DFT-PBEsol gives the Ag2HgGeS3Se(010) surface (No. 8) (slab thickness = 4.0 Å) an ionization energy of 5.93 eV. HISS gives Mo-site W (WMo) (site 2 of 2) in Y3MoO6 (No. 148) (1 in every 4 substituted) (remark: doubtful: the cells may be in different spin or electronic states, so their differences needn't come from the stated change) a net spin moment of the cell of 6 μB. DFT-HSE06 predicts that MgAl2Se3S (Cm) has a formation energy of -1.17 eV/atom. rVV10 predicts that Se-site Sb (Sb_Se) (site 8 of 9) in VPt4SSe9 (No. 156) (1 in every 27 substituted) (remark: doubtful: the cells may differ in a second way, such as a distortion that only some of them made, so their differences needn't come from the stated change) has a density of states within about 0.4 eV of the Fermi level of 0.407 states/eV per atom, a spin polarisation near the Fermi level of 39.14 %, a net spin moment of the cell of 4.113 μB and a largest spin moment on one atom of 1.514 μB. DFT-PBEsol predicts that a (110)-oriented film of Bi3SbS6 (thickness ≈ 8 Å, indices referred to the ordered cell, O substituted for the outermost S) has a mean distance to the nearest neighbour of 2.302 Å, a height between the outermost atoms of 5.492 Å and a distance from a replaced site to the nearest atom of the rest of the film of 1.962 Å. DFT-PBEsol predicts that a (110)-oriented film of ScPtGaAl (thickness ≈ 12 Å, indices referred to the ordered cell, Ti substituted for the outermost Sc) has a work function of 3.91 eV. DFT-r2SCAN predicts that Sn-site Ge (GeSn) (site 2 of 3) in AuCu2Sn3 (No. 164) (1 in every 18 substituted) has a substitution energy of 0.44 eV. HISS gives the Ti5Rh4Pd(101) surface (No. 123) (slab thickness = 11.5 Å) a density of states within about 0.2 eV of the Fermi level of 0.477 states/eV per atom. DFT-r2SCAN gives Li3SbO4 (No. 13) a volume of 9.4 Å³/atom. In experiments on it, the volume is 9.49 Å³/atom (293 K, diffraction). N12 gives I-site S (SI) (next to 2 In, 1 Na and 3 Rb) in Rb2NaInI4 (No. 10) (1 in every 16 substituted) a net spin moment of the cell of 1 μB and a largest spin moment on one atom of 0.171 μB. rev-vdW-DF2 predicts that Pt2SeS3 (No. 164) has a density of states within about 0.4 eV of the Fermi level of 0.165 states/eV per atom and an energy of mixing from PtS2 and PtSe2 in the P-3m1 structure of 4.324 meV/atom. PBEsol+SOC predicts that V substituting for Sn in Ca2SnO4 (Imma) (1 in 4) has a net spin moment of the cell of 0.999 μB, a largest spin moment on one atom of 0.954 μB and a largest orbital moment on one atom, in size of 0.016 μB.